DFT results

According to PBEsol+DMFT, WNbRuCu (P2/m, monoclinic) has a calculated band gap Eg of 0.00 eV. According to TM, WF3 (C2/m, monoclinic) ((001) plane strained biaxially by +2.4%) has a calculated band gap Eg of 0.60 eV. According to WC, Pb4Hg2Se2TeS3 (C2, monoclinic) (at the lattice parameters of Cd4Hg2Se2TeS3) has a calculated band gap Eg of 0.00 eV. At the PBEsol level, Cd4Se3Te (R3m) shows a calculated band gap Eg of 0.00 eV. At the DD-r²SCANH level, chalcopyrite MgSiP2 (I-42d) (+2% uniaxial strain along [110], other dimensions held) shows a calculated band gap Eg of 2.22 eV. In experiments on unstrained MgSiP2 (chalcopyrite, I-42d), the band gap is 2.34 eV (UV-vis-NIR transmittance). According to PBEsol, CuAlSe2 (P3m1, trigonal) has a calculated band gap Eg of 0.00 eV. In experiments on CuAlSe2 (I-42d), the band gap is 2.67 eV (295 K). According to WC, YCuOSe (P4/nmm, tetragonal) has a calculated band gap Eg of 1.13 eV. Experiment gives it an optical gap of 2.58 eV (tetragonal, powder, direct, diffuse reflection). According to DD-r²SCANH+SOC, Ba2BiInS5 (Cmc21, orthorhombic) has a calculated band gap Eg of 2.48 eV. In the lab, it shows an optical gap of 1.55 eV (powder, 298 K, diffuse reflectance). At the WC level, BaTeSe2 (P4mm, tetragonal) ((001) plane strained biaxially by +1%) shows a calculated band gap Eg of 0.00 eV. At the r²SCAN level, InGa2P3 (I-4m2) (-1.2% biaxial strain in the (001) plane) shows a calculated band gap Eg of 1.67 eV. According to PBEsol, LaNiGe2Sn (I4mm, tetragonal) (at the lattice parameters of LaPtGe2Sn) has a calculated band gap Eg of 0.00 eV. At the M06-SX level, MgScPtCu (F-43m, cubic) shows a calculated band gap Eg of 0.00 eV. According to GW (G0W0@HSE06), Mg2CdZnTe4 (Pmm2, orthorhombic) has a calculated band gap Eg of 2.86 eV. At the r²SCAN level, VMoNbS6 (Cm, monoclinic) shows a calculated band gap Eg of 0.00 eV. At the DD-RSH-CAM+SOC level, Cd2SeTe (I-42d) shows a calculated band gap Eg of 1.49 eV. At the r²SCAN+D3(BJ)-ATM level, Cs2LiInCl6 (P-3m1) (-0.75% uniaxial strain along [1-100]) shows a calculated band gap Eg of 4.25 eV. According to PBEsol, RbAuO2 (Cmcm, orthorhombic) has a calculated band gap Eg of 1.52 eV. According to HSE06, anti-Ruddlesden–Popper Ca4As2O has a calculated band gap Eg of 1.97 eV. According to r²SCAN, CaMnRhP2 (I-4m2, tetragonal) (ε_[100] = -1%, uniaxial) has a calculated band gap Eg of 0.00 eV. According to optB88-vdW, TaW2S4 (C2/m) has a calculated band gap Eg of 0.00 eV. According to PBEsol, Au2HgSnTe4 (I-42m, tetragonal) has a calculated band gap Eg of 0.00 eV. According to HSE06, BaScSe2 (R-3m, rhombohedral) has a calculated band gap Eg of 0.00 eV. According to PBEsol, OsO2 (P42/mnm) (+1.8% shear strain between [110] and [001]) has a calculated band gap Eg of 0.00 eV. According to MS2, AlSe (R3m) has a calculated band gap Eg of 1.54 eV.